{"compound": "ZrPdSn", "space_group": "F-43m", "method": "GW (G₀W₀@PBE)", "theoretical E_gap [eV]": 0.73}
{"compound": "NiFe", "space_group": "P6̄m2, No. 187", "method": "PW91", "E_f [eV per atom]": 0.01}
{"compound": "ordered Hf₀.₅Zr₀.₅N", "space_group": "P6̄m2, No. 187", "method": "WC", "density of electronic states g(E) within roughly 0.4 eV on either side of the Fermi level [states/eV per atom]": 0.258}
{"compound": "cubic perovskite potassium tantalate", "method": "DFT-PBE", "E_f [eV per atom]": -2.66, "lab value": "formation enthalpy -1408 kJ/mol (perovskite, powder, calorimetry)"}
{"compound": "AlBNAs", "space_group": "P-6m2", "method": "PET-OMat-S+D3(BJ) (machine-learned potential)", "modulus of rigidity (Hill average) [GPa]": 37.85, "Young's modulus (Voigt–Reuss–Hill average) [GPa]": 98.39, "elastic modulus C11 [GPa]": 394.6, "elastic modulus C12 [GPa]": 155.5, "elastic modulus C13 [GPa]": 11.76, "elastic modulus C33 [GPa]": 34.20}
{"compound": "Mn₆Zn₂CN", "space_group": "P4/mmm, No. 123", "method": "DFT-PBE", "lattice parameter a [angstrom]": 3.810, "c [angstrom]": 7.623, "density [g cm⁻³]": 7.300, "mean nearest-neighbour distance [angstrom]": 2.055, "mean Zn–neighbor distance (12 nearest neighbors) [angstrom]": 2.694}
{"compound": "WSSe", "system": "ultrathin sheet, bilayer, parallel stacking, Se above a hollow site", "method": "DFT-HSE06", "remark": "doubtful", "conduction band minimum below the vacuum level [eV]": 4.37}
{"compound": "VS2", "system": "sheet, two layers, turned 180°, S over S", "method": "DFT (LDA)", "theoretical E_gap [eV]": 0.00}
{"compound": "Al₂NP", "space_group": "P3m1, No. 156", "method": "DFT (LDA)", "remark": "doubtful: it includes the strain energy of another functional's geometry", "E_f [eV per atom]": -0.89}
{"compound": "ordered Mg₀.₅Hg₀.₅Te", "space_group": "P3m1, No. 156", "method": "DFT-PBEsol", "V/N [Å³ per atom]": 34.1}
{"compound": "titanium diselenide", "system": "ultrathin sheet, two monolayers in the same orientation, selenium above titanium", "method": "SCAN", "work function Φ [eV]": 5.44}
{"compound": "Sn₂Ge₂SSeTe₂", "space_group": "Pm, No. 6", "system": "m/n superlattice, m = 2, n = 2", "method": "r²SCAN+rVV10", "mean Ge–neighbor distance (3 nearest neighbors) [angstrom]": 2.653, "mean Sn–neighbor distance (3 nearest neighbors) [angstrom]": 2.823}